Calculated properties

tetragonal strontium hafnate in I4/mcm, No. 140, biaxially strained by -1.5% in the (001) plane by HSEsol -> calculated bandgap energy 5.69 eV [observed: unstrained SrHfO3 (cubic perovskite, Pm-3m): band gap 6.1 eV]
TiO2 (titanium dioxide) in P3121, No. 152 by PBE -> mean atomic volume 20.2 Å³/atom [observed: TiO2 (P42/mnm): volume 10.41 Å³/atom (diffraction)]
BaSrTi2O6 (BST50) in P4/mmm, No. 123, biaxially strained by -3% in the (110) plane by GLLB-SC -> calculated direct band gap 3.772 eV [observed: BaSrTi2O6 (alloy, Pm-3m): smallest direct gap 3.96 eV (film, optical transmittance)]
Tl2Cu2SSe3 in C2, No. 5 by LDA -> calculated bandgap energy 0.00 eV
Ti2TaBa3O9 in P4/mmm, No. 123 by PBEsol -> mean atomic volume 12.9 Å³/atom
ZnO (zinc oxide), two-dimensional structure by PBE+D3 -> calculated direct band gap 3.598 eV
HfZr2C3 in P-3m1, No. 164 by PBE -> ρ_calc 8.524 g/cm^3, nearest-neighbor distance averaged over all atoms 2.340 angstrom, lattice constant a 3.316 angstrom, cell length c 8.121 angstrom, mean distance between the hafnium site and the 6 closest atoms 2.331 angstrom
Hg4SSeTe2 in R3m, No. 160 by Stillinger-Weber (force field) -> bulk modulus B_0 49 GPa
Ti2RuNiSi2 in P21/m by PET-OMat-S (machine-learned potential) -> bulk modulus B_0 175 GPa
InGaSb2 in P3m1, -3% biaxial strain in the (10-10) plane by LAK -> calculated bandgap energy 0.00 eV [observed: unstrained Ga0.5In0.5Sb (alloy, F-43m): band gap 0.43 eV]
Sb2RuFeO6 in Pmm2, No. 25 by PBEsol (remark: doubtful) -> total magnetic moment per atom 0.33 μB/atom
D023 zirconium trialuminide, biaxially strained by +1.5% in the (001) plane by r2SCAN -> (001) out-of-plane strain -0.657 %
PtLi4 in Im-3m by r2SCAN -> electronic density of states near the Fermi level (within about 0.2 eV) 0.206 states/eV per atom
Sn2Ge3Si3 in Cm, No. 8 by PET-OMat-S (machine-learned potential) -> wavenumber of the lowest-lying optical phonon at the Brillouin zone centre (negative if imaginary) 44.05 cm⁻¹
B2NAs in Imm2, on the lattice of B2NP by rVV10 -> electronic density of states near the Fermi level (within about 0.4 eV) 0.052 states/eV per atom
PbGe2Si7 in R3m by PBEsol -> ΔH_f 0.15 eV/atom
Fe4ZrLaSi4 in C2/m, No. 12 by PBE -> ΔH_f -0.60 eV/atom
GeSi3C3Sn in P3m1, No. 156 by GFN1-xTB (tight binding) -> electronic density of states near the Fermi level (within about 0.2 eV) 0.130 states/eV per atom
SnSiO3 in Pm-3m, No. 221 by PBE0@PBE -> calculated direct band gap 3.737 eV
SbVSe4, two-dimensional structure by PBE -> work function Φ 5.30 eV
Mg7SeTe6 in R-3m, No. 166 by PET-OMAD-S (machine-learned potential) -> ΔH_f -0.88 eV/atom
CuAu-ordered GaInP2 by WC -> calculated direct band gap 0.636 eV [observed: Ga0.5In0.5P (alloy, F-43m): band gap 1.9 eV (298 K, direct, random alloy (disordered Ga/In))]
Ga3AlAs4 in Pmm2, -2% biaxial strain in the (100) plane by PBEsol (remark: without LO-TO splitting) -> highest optical phonon frequency at Γ 374 cm⁻¹
Ni3Cu3Sn2 in R-3m, at 5 GPa by r2SCAN -> electronic density of states near the Fermi level (within about 0.2 eV) 0.400 states/eV per atom
pyrite iridium oxide, +2% biaxial strain parallel to (111), zero out-of-plane strain by PBEsol -> nearest-neighbor distance averaged over all atoms 2.008 angstrom, shortest bond length from Ir to its first coordination sphere 2.002 angstrom, maximum first-shell bond length around iridium 2.028 angstrom
Cd2AsI in R3m, on the lattice of Cd2AsBr by HSE06 -> calculated direct band gap 0.687 eV
SnZnCSe in I212121, No. 24 by PBE+D3 -> arithmetic mean of the Voigt and Reuss shear moduli 37.06 GPa, polycrystalline Young's modulus (Hill) 95.98 GPa
NaMoCs2F6 in Fm-3m, No. 225 by HSE06 -> calculated bandgap energy 4.53 eV
HgCuAgI4 in P222, No. 16 by vdW-DF (remark: doubtful: it includes the strain energy of another functional's geometry) -> ΔH_f -0.63 eV/atom
HfMgSi2O7 in C2, No. 5 by PBEsol -> electron effective mass m* 0.63 mₑ
shandite-type Ni3Pb2Se2 in R-3m, -0.75% biaxial strain in the (10-10) plane by MACE-MPA-0 (machine-learned potential) -> mean atomic volume 19.2 Å³/atom [observed: unstrained Ni3Pb2Se2 (R-3m): volume 18.59 Å³/atom (diffraction)]
Ba6LiNaN2 in P-6m2, No. 187 by MACE-MPA-0 (machine-learned potential) (remark: without LO-TO splitting) -> highest optical phonon frequency at Γ 295 cm⁻¹